First-principles data

AcLaTl2Te3Se in C2/m (-0.5% biaxial strain in the (001) plane) was studied in PBEsol, where its hole conductivity effective mass (directional harmonic mean) equals 0.267 m_0, its E(ε) − E(0) equals 0.259 meV per atom and its average in-plane stress (tensile positive) equals -0.232 GPa.
Within r2SCAN, Ba2CuPd3Zn4 in C222 (+2% uniaxial strain along [100]) is found to have a maximum distance from Pd to its first-shell neighbors of 2.580 Å and an average transverse strain of -0.735 %.
ZrU2 in P6/mmm, No. 191 was studied in r2SCAN, where its volume equals 20.5 Å³/atom.
C in C2/m (-1% uniaxial strain along [100]) was studied in PBEsol, where its volume equals 6.0 Å³/atom. In experiments on unstrained C (Fd-3m), the volume is 5.67 Å³/atom (diffraction).
Within LDA, BiIn5Ag2Ni2 in P3m1, No. 156 is found to have a volume of 20.1 Å³/atom.
Within r2SCAN, barium orthosilicate (Ba2SiO4) in P2_1/m, No. 11 ((100)-plane biaxial strain: -2.4%) is found to have an E(ε) − E(0) of 6.298 meV per atom and an average in-plane stress (tensile positive) of -2.190 GPa.
Within r2SCAN, InAlGaPdIr2Ta3 in Pm, No. 6 (uniaxial strain ∥ [001]: +1.5%) is found to have a density of states within about 0.2 eV of the Fermi energy of 0.426 states/eV per atom, an E(ε) − E(0) of 2.279 meV per atom and a σ (uniaxial, tension positive) of 3.087 GPa.
Within r2SCAN, Si4NbC3N2 in R-3m, No. 166 is found to have a density of states within about 0.2 eV of the Fermi energy of 0.205 states/eV per atom.
Within PBEsol, IrTa9 in C2/m, No. 12 is found to have a volume of 17.2 Å³/atom.
Within LDA, PSiF7 in P-1 (remark: doubtful) is found to have a hole conductivity effective mass (directional harmonic mean) of 5.340 m_0.
Ni3Pt2Fe2 in Cmmm, No. 65 (uniaxial strain ∥ [100]: +1%) was studied in PET-OMat-S (machine-learned potential), where its E(ε) − E(0) equals 0.816 meV per atom and its σ (uniaxial, tension positive) equals 2.175 GPa.
Within PET-OMat-S (machine-learned potential), ZrCu3S4 in P-43m is found to have a ΔE_f of -0.61 eV/atom.
Co3CrV4 in P4/mmm, No. 123 was studied in PBEsol, where its volume equals 11.7 Å³/atom.
BeMg2Te2Se in Cm was studied in r2SCAN, where its static relative permittivity equals 9.5.
CuNbMo14 in Cmmm was studied in SG4, where its density of states within about 0.4 eV of the Fermi energy equals 0.681 states/eV per atom.
Within HSE06, SnFeAgSe4 in Imma, No. 74 ((001)-plane biaxial strain: -1%) (remark: doubtful) is found to have a theoretical band-gap energy of 0.35 eV.
Within PBEsol, Zn2CdSnO4 in Imm2 is found to have a conduction-band effective mass of 0.60 m_0.
C12H14Cl2N2O8 in P-1, No. 2 was studied in HISS, where its theoretical band-gap energy equals 5.32 eV.
CdGeCl6 in R-3, No. 148 (in the unit cell of CdSnCl6) was studied in PBEsol, where its second-order elastic constant C33 equals 47.94 GPa, its second-order elastic constant C44 equals 13.75 GPa, its Poisson's ratio (Hill) equals 0.208, its polycrystalline longitudinal sound velocity equals 3.143 km s⁻¹, its v_t (polycrystal) equals 1.908 km s⁻¹ and its Debye temperature derived from elastic moduli equals 216.7 K.
Within LDA, AgLiNaF6 in P-31c, No. 163 (remark: doubtful: the average over energy may be far from the value at the Fermi level itself, and can even change the other way) is found to have a density of states within about 0.4 eV of the Fermi energy of 0.612 states/eV per atom.
Al8Cu4Np in I4/mmm, No. 139 ((001)-plane biaxial strain: +1.5%) was studied in r2SCAN, where its density of states within about 0.4 eV of the Fermi energy equals 0.421 states/eV per atom, its spin polarization around the Fermi energy equals 41.76 %, its E(ε) − E(0) equals 5.481 meV per atom and its average in-plane stress (tensile positive) equals 3.737 GPa.
RhK3ClF5 in Cm, No. 8 was studied in vdW-DF-cx, where its ΔE_f equals -2.40 eV/atom.
InAuSb in I4mm, No. 107 was studied in LDA+SOC, where its density of states within about 0.2 eV of the Fermi energy equals 0.453 states/eV per atom and its average v_F equals 7.608 10⁵ m/s.
Within optB88-vdW, PdNb3Ta2 in Cmmm, No. 65 is found to have a density of states within about 0.2 eV of the Fermi energy of 0.926 states/eV per atom.